Computed values

Formula; Space group; Case; Functional; Remark; Result; experiment
Be4TeO3; Amm2, #38; -; DFT-PBEsol; -; volume 10 Å³/atom; -
Mo2TiSi3; Amm2, #38; -1.5% axial strain in the [010] direction; hybrid DFT (HSE06); without LO-TO splitting; top optical phonon 409 cm-1; -
FeNi5Zn2C2; I4/mmm, #139; -; DFT-PBEsol; -; bulk modulus 227 GPa; -
CoSc3N; Pm-3m, #221; -; hybrid DFT (HSE06); -; theoretical band gap 0.0 eV; -
tetradymite-type Bi2Te2Se; R-3m, #166; +3% [1-100] uniaxial strain, lateral dimensions fixed; PBE0; -; theoretical band gap 1.1 eV; unstrained Bi2Te2Se (tetradymite, rhombohedral, R-3m): band gap 0.26 eV (powder, 300 K, diffuse reflectance FT-IR)
TaIrRhAl; R3m, #160; -; PBEsol+DMFT; -; "largest lasting moment of a d shell in the paramagnet 0.088 μB; largest instantaneous moment of a d shell 1.121 μB; mass enhancement of the quasiparticles 1.053"; -
Na3InCl6; R-3, #148; -; RS-DDH; -; theoretical band gap 6.8 eV; -
TaTiSi; Fmmm, #69; -; DFT (LDA); -; theoretical band gap 0.0 eV; -
Na2CdGeSeS3; Cm, #8; -; DFT (LDA); doubtful: it includes the strain energy of another functional's geometry; energy of mixing from Na2CdGeSe4 and Na2CdGeS4 in the I-42m structure 3.820 meV/atom; -
NbRh; P4/mmm, #123; (100)-plane biaxial strain: +1.6%; DFT (r2SCAN); -; "lattice constant c 3.912 Å; density 10.20 g/cm³; mean distance to the nearest neighbour 2.811 Å; shortest distance from Rh to its first shell of neighbours 2.811 Å; longest distance from Rh to its first shell of neighbours 2.895 Å; strain normal to the (100) plane -1.195 %"; unstrained NbRh (P4/mmm): a = 2.842, c = 3.809 Å (diffraction)
La2Rh4ZnIn5; Cmmm; -; DFT (r2SCAN); -; "density 8.756 g/cm³; mean distance to the nearest neighbour 2.776 Å; lattice constant a 5.804 Å; lattice constant b 10.17 Å; lattice constant c 8.537 Å; mean distance from Zn to its 8 nearest neighbours 2.762 Å"; -
AuCu4Sn; F-43m, #216; -; RPA@r2SCAN; doubtful: it includes the strain energy of another functional's geometry; energy of formation 0.0 eV/atom; -
ZrTa2NbB4; Pmm2; -; TPSS; -; density of states within about 0.2 eV of the Fermi level 0.237 states/eV per atom; -
β-molybdenum monoboride; -; -; rev-vdW-DF2; -; "density of states within about 0.2 eV of the Fermi level 0.453 states/eV per atom; mean Fermi velocity 5.859 10⁵ m/s"; -
CaPd2P2; P4/mmm, #123; -; DFT (r2SCAN); -; "lattice constant a 4.104 Å; lattice constant c 5.006 Å; density 6.199 g/cm³; mean distance to the nearest neighbour 2.494 Å"; -
Al5P2As3; I-4m2, #119; -; DFT (r2SCAN); without LO-TO splitting; top optical phonon 451 cm-1; -